Crystal	Symmetry	Case	experiment	Functional	Remark	Result
Sn6GeSi3	R3m, no. 160	-	-	HSE06	-	electronic density of states near the Fermi level (within about 0.2 eV) 0.059 states/eV per atom
Sn6AuCu3	R-3m, no. 166	-	-	HSE06	-	computed energy gap 0.00 eV
Cu5Ta	P-62m, no. 189	+3% strain along [0001], no Poisson relaxation	-	r²SCAN	doubtful	E_strain 8.997 meV/atom
Ag7Pt3	C2/m, no. 12	+0.75% biaxial strain parallel to (001)	-	PET-OMAD-S (machine-learned potential)	-	cell volume per atom 16.1 Å³ per atom
HfSiO4	I4_1/amd, no. 141	-1% biaxial strain parallel to (001)	-	PBEsol	-	E_strain 3.011 meV/atom; direction-averaged in-plane stress σ_ip (positive for tension) -4.302 GPa
W2CrMn	Fm-3m	-	-	SevenNet-l3i5 (machine-learned potential)	-	isotropic shear modulus μ (Hill approximation) 73.53 GPa; VRH Young's modulus 201.7 GPa; elastic modulus C11 307.2 GPa; elastic modulus C12 239.4 GPa; elastic modulus C44 122.6 GPa; polycrystalline Poisson's ratio ν (Hill average) 0.372
C8H10	Pbca, no. 61	-3% biaxial strain parallel to (100)	-	r2SCAN+D3(BJ)	without LO-TO splitting	maximum zone-center phonon frequency (no LO-TO splitting) 3424 cm⁻¹
CO2	R-3m, no. 166	-	CO2 (cubic): refractive index 1.4 (at 589 nm, solid CO2)	rVV10	-	strong-absorption onset (α = 10 μm⁻¹) 7.551 eV; reflectance at 589 nm 5.617 %; refractive index at 589 nm 1.621; Im(ñ) at 589 nm 0.000; refractive index at 193 nm 2.009; Im(ñ) at 193 nm 0.000
TlPbI3	Cmcm	-	volume 40.81 Å³/atom (diffraction)	MACE-MPA-0 (machine-learned potential)	-	cell volume per atom 43.8 Å³ per atom
Be2Ge2PSbAs2	Pm	P1 order with 50% unlike pairs	-	PBEsol	doubtful: it relaxed to a cell whose proportions differ from the given one's by over 8%	heat of formation -0.06 eV per atom
Pd3Au2Y3	P-62m, no. 189	-	-	PBEsol	-	cell volume per atom 20.4 Å³ per atom
LaSF	P4/nmm, no. 129	+0.5% biaxial strain parallel to (001)	-	PBEsol	-	out-of-plane strain ε_⊥ for the (001) orientation -0.526 %
In2AgF7	R-3m, no. 166	-	-	vdW-DF-cx	doubtful: the gap is so narrow that the bands may be inverted	effective mass of electrons 0.42 m₀
Sn6Ag5Au	P-3m1, no. 164	lattice fixed to that of AuCu5Sn6	-	LDA	-	electronic density of states near the Fermi level (within about 0.4 eV) 0.289 states/eV per atom
NiPd2ZrSi4	Pm, no. 6	-	-	r²SCAN	-	cell volume per atom 14.9 Å³ per atom
As2S3	P-1, no. 2	-	volume 24.42 Å³/atom (diffraction)	HSE06+D3	-	cell volume per atom 25.7 Å³ per atom